DFT results

## 2H-silicon carbide in P6₃mc, +1.5% [0001]/[11-20] shear strain
PET-MAD-S 1.6 (machine-learned potential) results
isotropic average of the lattice thermal conductivity tensor at 300 K: 466.1 W/(m K)
κ_lat ⊥ c at 300 K: 487.6 W/(m K)
c-axis lattice thermal conductivity at 300 K: 423.0 W/(m K)
orientation-averaged phonon thermal conductivity at 300 K for isotopically pure material: 511.3 W/(m K)
measured: SiC (6H, P63mc): thermal conductivity 4.9 W/(cm K) (293 K, doping 1e17 cm-3); unstrained SiC (6H, P63mc): thermal conductivity 490 W/(m K) (single crystal, in the basal plane, 300 K, high purity), thermal conductivity 273 W/(m K) (single crystal, along c, 300 K, semi-insulating)

## delafossite silver indium oxide in R-3m
PET-MAD-S 1.6 (machine-learned potential) results
isotropic average of the lattice thermal conductivity tensor at 300 K: 14.96 W/(m K)
κ_lat ⊥ c at 300 K: 13.87 W/(m K)
c-axis lattice thermal conductivity at 300 K: 17.12 W/(m K)
orientation-averaged phonon thermal conductivity at 300 K for isotopically pure material: 15.02 W/(m K)

## zinc-blende beryllium telluride
DFT-PBEsol results
isotropic average of the lattice thermal conductivity tensor at 300 K: 85.29 W/(m K)
orientation-averaged phonon thermal conductivity at 300 K for isotopically pure material: 174.6 W/(m K)

## half-Heusler ScNiSb, (111) biaxial strain, ε = +1%
PET-OMat-S (machine-learned potential) results
isotropic average of the lattice thermal conductivity tensor at 300 K: 10.93 W/(m K)
κ_lat ⊥ c at 300 K: 10.62 W/(m K)
c-axis lattice thermal conductivity at 300 K: 11.54 W/(m K)
orientation-averaged phonon thermal conductivity at 300 K for isotopically pure material: 11.23 W/(m K)
measured: unstrained ScNiSb (F-43m): thermal conductivity 8.1 W/(m K) (295 K, measured total)